Calculated properties

TiSi2O6 (C222), on the lattice of GeSi2O6
functional: PBE+U
calculated VBM–CBM gap: 4.54 eV

orthorhombic Ti<sub>3</sub>HfO<sub>8</sub> (Cmmm, #65), biaxially strained by +1.5% in the (010) plane
functional: GFN1-xTB (tight binding)
calculated VBM–CBM gap: 1.46 eV

InScN2 (P4/mmm)
functional: PBEsol
calculated VBM–CBM gap: 0.57 eV

hexagonal ReMoS<sub>2</sub>Se<sub>2</sub> (P-6m2, #187), biaxially strained by +0.5% in the (0001) plane
functional: r²SCAN+rVV10
calculated VBM–CBM gap: 0.00 eV

PbTaPCl, freestanding sheet
functional: PBEsol
calculated VBM–CBM gap: 0.00 eV

InSc2BN4 (Cm), +0.75% biaxial strain in the (010) plane
functional: r²SCANh
calculated VBM–CBM gap: 1.77 eV

monoclinic Ga<sub>5</sub>InN<sub>6</sub> (Cm, #8)
functional: LDA
calculated VBM–CBM gap: 1.16 eV

monoclinic GaInN<sub>2</sub> (Cm, #8)
functional: PBE0@PBE
calculated VBM–CBM gap: 2.30 eV
lab value: In0.5Ga0.5N (alloy, wurtzite, P63mc): band gap 1.75 eV (film, 295 K, optical absorption)

monoclinic silver metavanadate (C2/c, #15)
functional: r2SCAN
calculated VBM–CBM gap: 2.09 eV

tetragonal PtZrPb<sub>3</sub>S<sub>7</sub> (I4mm, #107)
functional: r2SCAN
calculated VBM–CBM gap: 0.00 eV

pyrite-type magnesium ditelluride, biaxially strained by -1.5% in the (111) plane
functional: HSE06@PBE
calculated VBM–CBM gap: 1.71 eV

hexagonal ReSnSe<sub>4</sub> (P-6m2, #187)
functional: PBE
calculated VBM–CBM gap: 0.00 eV

trigonal Mg<sub>3</sub>HgS<sub>2</sub>Se<sub>2</sub> (P3m1, #156), biaxially strained by -2% in the (11-20) plane
functional: HSE06@PBE
calculated VBM–CBM gap: 2.06 eV

orthorhombic Al<sub>8</sub>YCa (Cmmm, #65), -1.2% strain applied along the [010] axis
functional: r2SCAN
calculated VBM–CBM gap: 0.00 eV

Co3NiSi8 (R-3m)
functional: WC
calculated VBM–CBM gap: 0.00 eV

tetragonal TlAg (P4/mmm, #123)
functional: LDA
calculated VBM–CBM gap: 0.00 eV

monoclinic Zn<sub>3</sub>MgHg<sub>2</sub>Se<sub>6</sub> (Cm, #8)
functional: PBEsol
calculated VBM–CBM gap: 0.49 eV

tetragonal HfAl<sub>2</sub>BaO<sub>6</sub> (I-42m, #121)
functional: WC
calculated VBM–CBM gap: 3.42 eV

orthorhombic manganese telluride (Cmcm, #63), -2.4% strain applied along the [010] axis
functional: PBEsol
calculated VBM–CBM gap: 0.00 eV
lab value: unstrained MnTe (P63/mmc): band gap 1.27 eV

tetragonal GaLaBaO<sub>4</sub> (I4mm, #107)
functional: r2SCAN
calculated VBM–CBM gap: 3.51 eV

tausonite (STO)
functional: HSE06
calculated VBM–CBM gap: 3.30 eV
lab value: band gap 3.1 eV (cubic perovskite)

In<sub>6</sub>TeS<sub>5</sub>, freestanding sheet, uniaxial Δa/a<sub>0</sub> = +1.5%, with a the shortest lattice vector
functional: HSE06@PBE
calculated VBM–CBM gap: 2.58 eV

trigonal Bi<sub>2</sub>SrO<sub>6</sub> (P-31m, #162), -1.5% strain applied along the [0001] axis
functional: PBE
calculated VBM–CBM gap: 1.24 eV
lab value: unstrained Bi2SrO6 (P-31m): optical gap 2.0 eV (diffuse reflectance)

tetragonal BST50 (P4/mmm, #123)
functional: GW (G0W0 from PBE)
calculated VBM–CBM gap: 3.22 eV
lab value: BaSrTi2O6 (alloy, Pm-3m): band gap 3.46 eV (film, optical absorption edge)